Computed values

Formula	Space group	System	Method	Remark	Result	experiment
ZnCd2Te3	Imm2, No. 44	-	DFT-PBE	-	volume per atom 34.1 Å3/atom	-
AlGa3O6	R32, No. 155	R32 order with 38% unlike pairs	GFN1-xTB (tight binding)	-	volume per atom 10.3 Å3/atom	-
TaVO4	R-3m, No. 166	-	DFT-PBE	-	lowest zone-center optical phonon frequency (negative if imaginary) -47.10 cm⁻¹	-
SnAu2Se3	Imm2, No. 44	-	DFT-PBE	-	DOS within ~0.2 eV of E_F 0.230 states/eV per atom	-
fluorite-type CuAl2	-	-3% biaxial strain in the (001) plane	PBEsol+D3(BJ)	without LO-TO splitting	highest Γ-point phonon frequency 349 cm⁻¹	-
ZnCaTe2Se8	I-4, No. 82	at 4 GPa	DFT-PBEsol	-	volume per atom 23.8 Å3/atom	-
GaSb3SeTe5	Imm2	+2% uniaxial strain along [010]	DFT-PBEsol	-	longest Ga–X distance (X = first-shell neighbor) 3.125 Å; mean lateral strain ε_lat -0.381 %	-
Al4NPAs2	R3m, No. 160	-	MACE-MPA-0 (machine-learned potential)	-	G_VRH 27.06 GPa; aggregate Young's modulus Y (VRH) 73.43 GPa; elastic constant C11 105.1 GPa; elastic constant C12 68.65 GPa; elastic constant C13 61.58 GPa; elastic constant C33 199.1 GPa	-
Mo3SiC4	P-43m	-	SevenNet-l3i5 (machine-learned potential)	-	formation energy from the elements 0.41 eV atom⁻¹	-
Rh3Hf	Pm-3m, No. 221	-1.2% biaxial strain in the (001) plane	DFT (r2SCAN)	-	volume per atom 14.8 Å3/atom	unstrained Rh3Hf (Pm-3m): volume = 14.96 Å³/atom (diffraction)
Fe2YDyO6	Pmc2_1, No. 26	-	PBE+U	-	lattice constant a 7.698 Å; cell length b 5.321 Å; lattice parameter c 5.630 Å	-
GaIn2Sb3	P3m1, No. 156	-	MACE-MPA-0 (machine-learned potential)	-	volume per atom 34.0 Å3/atom	-
4H-SiC	P63mc	-0.75% biaxial strain in the (0001) plane	GW (G₀W₀@PBE)	-	calculated band gap 3.01 eV	unstrained SiC (4H polytype, P63mc): band gap = 3.26 eV
Zn4BaSi3	P4/mmm, No. 123	-	SevenNet-l3i5 (machine-learned potential)	-	formation energy from the elements -0.18 eV atom⁻¹	-
ZnCdSeTe	Pmm2, No. 25	-2.4% biaxial strain in the (100) plane	Stillinger-Weber (force field)	-	lowest zone-center optical phonon frequency (negative if imaginary) 95.40 cm⁻¹	-
SiO2	Pna2_1, No. 33	+3.6% uniaxial strain along [001]	hybrid DFT (HSE06)	-	calculated direct gap E_g,dir 7.343 eV	unstrained SiO2 (P42/mnm): optical gap = 8.75 eV (single crystal, 290 K, optical absorption threshold)
HCdOF	P6_3mc, No. 186	-	MACE-MPA-0 (machine-learned potential)	-	volume per atom 13.3 Å3/atom	-
rhombohedral TiBaO3	R3m, No. 160	-	MACE-MPA-0+D3(BJ) (machine-learned potential)	-	ΔE (vs. Pm-3m phase) -6.86 meV per atom	-
Co4NbTa	P-3m1, No. 164	+1% biaxial strain in the (0001) plane	MACE-MPA-0 (machine-learned potential)	-	volume per atom 12.9 Å3/atom	-
Mo4SSe6Te	Pm	-	DFT (LDA)	-	hole effective mass m_h* harmonically averaged over directions 1.080 m₀	-
10H-ZnS	P6_3mc, No. 186	+2.4% uniaxial strain along [0001], other dimensions held	DFT (LDA)	-	calculated band gap 1.87 eV	unstrained ZnS (zinc blende, F-43m): band gap = 3.68 eV (direct, bulk)
MnFe6Pt	P4/mmm	-0.5% uniaxial strain along [110]	DFT-PBEsol	-	volume per atom 11.7 Å3/atom	-
Sn2Fe3Mn3	P-6m2, No. 187	+0.5% biaxial strain in the (0001) plane	DFT-PBEsol	-	volume per atom 13.3 Å3/atom	-
SnGe3TeSe3	Pm	-	rVV10	without LO-TO splitting	highest Γ-point phonon frequency 198 cm⁻¹	-
Pb2SnTiS6	Pmm2	-	DFT-PBE	-	DOS within ~0.2 eV of E_F 0.105 states/eV per atom	-
Co3NiCu	R3m	+1.6% uniaxial strain along [0001], other dimensions held	DFT-PBEsol	-	DOS within ~0.2 eV of E_F 0.910 states/eV per atom; spin polarization near E_F -65.30 %; highest spin moment of any atom 1.717 μ_B; E_strained − E_unstrained 2.507 meV per atom	-
Co5PtFeMn	Pmmm, No. 47	-2% uniaxial strain along [010]	DFT-PBE	-	longest Pt–X distance (X = first-shell neighbor) 2.619 Å; mean lateral strain ε_lat 0.643 %	-
InSc4YN6	Amm2, No. 38	+1.2% biaxial strain in the (001) plane	rev-vdW-DF2	-	calculated band gap 1.05 eV	-
cristobalite-like BPO4	-	-	DFT (r2SCAN)	-	volume per atom 10.5 Å3/atom	volume = 10.38 Å³/atom (diffraction)
grattarolaite (Fe3PO7)	R3m, No. 160	+2.4% biaxial strain in the (0001) plane	mBJ	not the ground state	highest spin moment of any atom 4.181 μ_B	Fe3PO7 (R3m): ordered moment = 4.14 μB (for Fe, at 4.5 K, by neutron diffraction, on a powder)
TiGe3Si2N8	Pm, No. 6	-	DFT (r2SCAN)	-	formation energy from the elements -0.73 eV atom⁻¹	-
Mo2NbTaSe8	-	ultrathin sheet	DFT-PBE	-	lattice constant a 6.809 Å; cell length b 11.81 Å; mean nearest-neighbor separation 2.567 Å; vertical distance between the top and bottom atoms 3.363 Å	-